Computed values

Within MS2, K2AgNbS4 (space group Fddd) is found to have a directional harmonic mean hole mass ⟨1/m_h*⟩⁻¹ of 1.450 m0.

Within DFT-PBEsol, Tl3SiF7 (space group P4/mbm) (remark: doubtful) is found to have a directional harmonic mean hole mass ⟨1/m_h*⟩⁻¹ of 1.192 m0.

Al2InYO6 (space group R3) was studied in DFT-PBEsol (remark: doubtful), where its directional harmonic mean hole mass ⟨1/m_h*⟩⁻¹ equals 1.557 m0.

Within DFT (LDA), MoWS4 (space group Cm) is found to have a directional harmonic mean hole mass ⟨1/m_h*⟩⁻¹ of 0.648 m0.

Within DFT (LDA), Bi3SbSeTe5 (space group Cm) (remark: doubtful: the gap is so narrow that the bands may be inverted) is found to have a directional harmonic mean hole mass ⟨1/m_h*⟩⁻¹ of 0.125 m0.

Within PBE+D3(BJ), a sheet of InGaTe2 (space group Pm) (1 layer) is found to have a directional harmonic mean hole mass ⟨1/m_h*⟩⁻¹ of 3.530 m0.

Within PBE+D3(BJ), a sheet of WSSe (space group R3m) (1 layer) is found to have a directional harmonic mean hole mass ⟨1/m_h*⟩⁻¹ of 0.470 m0.

Cd3ZnS4 (space group Cm) was studied in DFT-r2SCAN, where its directional harmonic mean hole mass ⟨1/m_h*⟩⁻¹ equals 0.428 m0.

Within PBE+D3(BJ), Pt2HfS6 (space group C2/m) is found to have a directional harmonic mean hole mass ⟨1/m_h*⟩⁻¹ of 1.087 m0.

WV2O8 (space group P2) was studied in DFT-PBEsol (remark: doubtful: it relaxed to a cell whose proportions differ from the given one's by over 8%), where its directional harmonic mean hole mass ⟨1/m_h*⟩⁻¹ equals 1.988 m0.

Within non-SCC DFTB+LJ (tight binding), a sheet of 3R-MoS2 (space group R3m) (2 layers) is found to have a directional harmonic mean hole mass ⟨1/m_h*⟩⁻¹ of 0.672 m0.

Within revPBE, ZrHf2N4 (space group Fd-3m) is found to have a directional harmonic mean hole mass ⟨1/m_h*⟩⁻¹ of 0.622 m0 and a ΔE_mix vs. Fd-3m Hf3N4 and Fd-3m Zr3N4 of -12.69 meV per atom.

Within vdW-DF-C09, Sb3GaSeS3Te2 (space group Cm) (remark: doubtful: the gap is so narrow that the bands may be inverted) is found to have a directional harmonic mean hole mass ⟨1/m_h*⟩⁻¹ of 0.336 m0.

Sc6Ga2BAl3N12 (space group P31m) was studied in DFT-PBEsol (remark: doubtful), where its directional harmonic mean hole mass ⟨1/m_h*⟩⁻¹ equals 4.445 m0.

Within DFT-r2SCAN, MgGeSn2O6 (space group R3) is found to have a directional harmonic mean hole mass ⟨1/m_h*⟩⁻¹ of 1.990 m0.

Within mBJ, Al6PAs5 (space group Pm) is found to have a directional harmonic mean hole mass ⟨1/m_h*⟩⁻¹ of 0.328 m0.

A sheet of 2H-molybdenum ditelluride (2 layers) was studied in DFT (LDA) (remark: doubtful), where its directional harmonic mean hole mass ⟨1/m_h*⟩⁻¹ equals 3.398 m0.

InSbSe3 (space group R3m) was studied in r2SCAN+D4, where its directional harmonic mean hole mass ⟨1/m_h*⟩⁻¹ equals 0.402 m0.

Within DFT-PBE, PdAs2 (palladium diarsenide) (space group C2/c) is found to have a directional harmonic mean hole mass ⟨1/m_h*⟩⁻¹ of 0.198 m0.

YTaO4 (yttrium tantalate) (space group P2_1) was studied in DFT-PBEsol, where its directional harmonic mean hole mass ⟨1/m_h*⟩⁻¹ equals 1.880 m0, its Hill-averaged shear modulus G_H equals 87.81 GPa and its modulus of elasticity (Hill average) equals 224.4 GPa. Experiment gives YTaO4 (P2/c) a Young's modulus of 182 GPa (film, nanoindentation).

A sheet of Al8Te4Se3S was studied in DFT (LDA), where its directional harmonic mean hole mass ⟨1/m_h*⟩⁻¹ equals 0.234 m0.

AlInGa2O6 (space group Cm) was studied in DFT-PBEsol (remark: doubtful), where its directional harmonic mean hole mass ⟨1/m_h*⟩⁻¹ equals 3.823 m0.

A sheet of Bi4Sb2Se3Te6 (space group Cm) (2 layers) was studied in PBE+D3(BJ), where its directional harmonic mean hole mass ⟨1/m_h*⟩⁻¹ equals 0.252 m0.

Li6SbAs (space group Amm2) was studied in AM05, where its directional harmonic mean hole mass ⟨1/m_h*⟩⁻¹ equals 0.445 m0 and its ΔE_mix vs. P63/mmc Li3Sb and P63/mmc Li3As equals 10.30 meV per atom.

Mg4Zn2CdO7 (space group C2/m) was studied in r2SCAN+rVV10, where its directional harmonic mean hole mass ⟨1/m_h*⟩⁻¹ equals 1.234 m0 and its ΔE_mix vs. C2/m Mg4Zn3O7 and C2/m Mg4Cd3O7 equals 20.64 meV per atom.

Within DFT (LDA), InScN2 (space group I4_1/amd) is found to have a directional harmonic mean hole mass ⟨1/m_h*⟩⁻¹ of 0.502 m0.

La2FeAlO6 (space group R-3) was studied in DFT-PBE (remark: not the ground state; doubtful), where its directional harmonic mean hole mass ⟨1/m_h*⟩⁻¹ equals 2.184 m0.

A sheet of Sn2PtSSe5 (space group Cm) (1 layer) was studied in DFT-r2SCAN (remark: doubtful), where its directional harmonic mean hole mass ⟨1/m_h*⟩⁻¹ equals 0.695 m0.

Within DFT-PBEsol, SnSi3Ge2N8 (space group Pm) (remark: doubtful) is found to have a directional harmonic mean hole mass ⟨1/m_h*⟩⁻¹ of 2.005 m0.

Within DFT (LDA), GaIn5Se6 (space group Cm) (remark: doubtful: the gap is so narrow that the bands may be inverted) is found to have a directional harmonic mean hole mass ⟨1/m_h*⟩⁻¹ of 0.086 m0.

A sheet of InOBr (indium oxybromide) (space group Pmmn) (2 layers) was studied in DFT (LDA) (remark: doubtful), where its directional harmonic mean hole mass ⟨1/m_h*⟩⁻¹ equals 1.269 m0.

Within DFT-PBEsol, ZrSrBaO4 (space group Cmcm) (remark: doubtful) is found to have a directional harmonic mean hole mass ⟨1/m_h*⟩⁻¹ of 1.826 m0.